Formula & Symmetry & System & Functional & Result & experiment \\
\hline
Ta2MoPt & P4/mmm, tetragonal & - & HSE06 & computed E_gap 0.0 eV & - \\
TiW2CrN4 & P3m1, trigonal & - & r2SCAN & DOS near EF (about ±0.4 eV) 0.522 states/eV per atom & - \\
CuCNS & P63mc & -2.4% uniaxial strain along [1-100] & PBEsol & cell volume per atom 16 A^3/atom & unstrained CuCNS (Pbca): volume 16.53 Å³/atom (diffraction) \\
InSbS3 & P3m1, trigonal & on the lattice of InSbSe3 & N12-SX & computed E_gap 1.3 eV & - \\
In3GaTe4 & - & sheet, -1.5% uniaxial strain along a shortest lattice vector & rSCAN & computed direct gap Eg,dir 1.806 eV & - \\
Sc4AuAg2Cd & R-3m, rhombohedral & +3% uniaxial strain along [0001] & SCAN & computed E_gap 0.0 eV & - \\
cubic PbZrO3 & Pm-3m & - & RS-DDH & computed direct gap Eg,dir 3.522 eV; median optical transition energy E_med 7.072 eV & - \\
layered perovskite Sr2MoO4 & I4/mmm & +3.6% shear strain between [110] and [001] & PBEsol & DOS near EF (about ±0.2 eV) 0.359 states/eV per atom; energy relative to the unstrained structure 3.406 meV atom⁻¹; tangential stress 2.189 GPa & - \\